Computed values

* Co3Ru3Al5Ge (#35), superlattice period 1 + 1: PBEsol cell volume per atom 12.4 Å3/atom
* CaF2-type PtAl2: PBEsol bulk modulus B0 140 GPa
* CaCdO2 (#129), superlattice period 2 + 2: GW (G0W0@r2SCAN) computed bandgap energy 2.47 eV; vs experiment: Cd0.5Ca0.5O (alloy, Fm-3m): optical gap 2.83 eV
* scheelite-type BaWO4: HSE12s computed bandgap energy 6.42 eV
* Ta3Ru (#63): PBEsol E_form -0.23 eV atom⁻¹
* NbRu2Ti (#123): r2SCAN calculated density 9.400 g/cc, average distance from each atom to its closest neighbor 2.700 Å, cell parameter a 4.409 Å, lattice parameter c 3.116 Å, average distance between Ti and its 8 nearest neighbours 2.700 Å
* 2H-CuAlO2 (#194): HSE06 (remark: doubtful) orientationally averaged effective hole mass (harmonic average) 3.209 m_e; vs experiment: CuAlO2 (delafossite 3R, R-3m): hole mass 0.6 m_e (single crystal, in the basal plane, 300 K, ARPES)
* AgIn3Sb2Se2 (#115): AM05 (remark: doubtful: it includes the strain energy of another functional's geometry) E_form -0.22 eV atom⁻¹